At the PBEsol level, orthorhombic HfW₃B₄ (Pmm2) shows a heat of formation of -0.56 eV per atom.
At the MS2 level, rhombohedral Sb₂Se₃ (R3̄c) (remark: doubtful: it includes the strain energy of another functional's geometry) shows a heat of formation of -0.15 eV per atom. As measured, Sb2Se3 (Pnma) has a formation enthalpy of -127.9 kJ/mol (powder, 298.15 K, direct-synthesis block calorimetry).
At the N12 level, CuBC4N4 (P-43m) (+2.4% biaxial strain in the (111) plane, other dimensions held) shows a calculated smallest direct gap of 3.441 eV.
At the MS-B86bl level, CuGeF6 (P-1) (-0.5% biaxial strain in the (001) plane) shows a calculated band gap of 0.99 eV.
According to PBEsol, orthorhombic Si₃CSn₂ (Imm2) (under biaxial strain of -0.75% in the (100) plane) (remark: without LO-TO splitting) has a highest-frequency Γ mode without LO–TO splitting of 518 cm⁻¹.
According to r²SCAN, rhombohedral ordered CdS₀.₇₅Se₀.₂₅ (R3m) has a calculated smallest direct gap of 1.184 eV.
According to r2SCAN+D3(BJ), orthorhombic ordered Zr₀.₅Ti₀.₅Zn₂ (Pmmm) has a heat of formation of -0.27 eV per atom.
At the SevenNet-0+D3(BJ) (machine-learned potential) level, tetragonal CsNa₂SbO₄ (I4̄2m) shows a G_VRH of 17.26 GPa, a VRH Young's modulus of 44.83 GPa, a c11 of 73.86 GPa, a c12 of 29.74 GPa, a c13 of 24.20 GPa and a c33 of 43.72 GPa.
According to HSE06, CrSi2 (Fddd) (+1% biaxial strain in the (001) plane) has a lattice parameter a of 4.367 angstrom, a cell length b of 7.612 angstrom, a cell parameter along the c axis of 8.327 angstrom, a ρ of 5.191 g/cm^3, a mean nearest-neighbor separation of 2.432 angstrom and a smallest first-neighbour distance of silicon of 2.432 angstrom. When unstrained CrSi2 (hexagonal, P6222) is measured, the density is 4980 kg/m³.
According to r²SCAN, monoclinic NaAgF₂ (P2₁/m) (under uniaxial strain of +2% in the [100] direction, other dimensions fixed) has a static k value of 9.1.
According to AM05, monoclinic InGaBP₃ (Cm) has a calculated smallest direct gap of 0.727 eV.
At the HSE06 level, rhombohedral Cd₂Ni₃Si (R3̄m) shows a lowest zone-centre optic mode frequency (negative when imaginary) of 110.9 cm⁻¹.
At the r²SCAN level, hexagonal MoN₂ (P6̄m2) shows a lattice parameter a of 2.909 angstrom, a cell parameter along the c axis of 3.881 angstrom, a ρ of 7.235 g/cm^3, a mean nearest-neighbor separation of 1.626 angstrom, a smallest first-neighbour distance of molybdenum of 2.090 angstrom and a longest Mo–X distance (X = first-shell neighbor) of 2.090 angstrom.
At the optB88-vdW level, tetragonal Au₃GaBi₂ (I4/mmm) shows a heat of formation of 0.00 eV per atom.
At the PBEsol level, monoclinic ordered SrAl₀.₅Ga₁.₅S₂Se₂ (Pm) shows a bulk modulus B of 37 GPa.
At the PET-OMat-S (machine-learned potential) level, monoclinic Ag₂CdSnSTe₃ (Cm) (-2% [010] uniaxial strain) shows a lowest zone-centre optic mode frequency (negative when imaginary) of 28.26 cm⁻¹.
According to PBEsol, Hf3ZrN2 (Amm2) (remark: without LO-TO splitting) has a highest-frequency Γ mode without LO–TO splitting of 570 cm⁻¹.
At the PET-OMAD-S+D3(BJ) (machine-learned potential) level, rhombohedral Hf₃S₃Se₂Te (R3) shows a bulk modulus B of 42 GPa.
At the r²SCAN level, tetragonal ordered Hf₀.₅Ti₀.₅Al (P4/mmm) (shear strain of +1.5% between the [001] and [110] directions) shows a lowest zone-centre optic mode frequency (negative when imaginary) of 215.5 cm⁻¹.
At the PET-OMAD-S (machine-learned potential) level, orthorhombic ZrRhNiCu (Pmmm) (under uniaxial strain of +4.5% in the [001] direction, other dimensions fixed) shows a total energy per atom referenced to zero strain of 21.51 meV/atom and an applied uniaxial stress (σ > 0 for tension) of 10.37 GPa.
At the BEEF-vdW level, Cu2SiTe3 (Cm) shows a density of electronic states g(E) within roughly 0.4 eV on either side of the Fermi level of 0.218 states/eV per atom.
According to r²SCAN, rhombohedral ordered Cd₀.₂₅Zn₀.₇₅Se (R3m) has a cell volume per atom of 24.2 Å³/atom.
At the PET-OMat-S (machine-learned potential) level, Y6SnGeC2 (Fm-3m) shows a transverse sound velocity v_t of the polycrystalline aggregate of 3.398 km s⁻¹ and a Debye temperature derived from elastic moduli of 393.2 K.
At the HSE06 level, PtCu2Al (P4/mmm) shows a calculated band gap of 0.00 eV.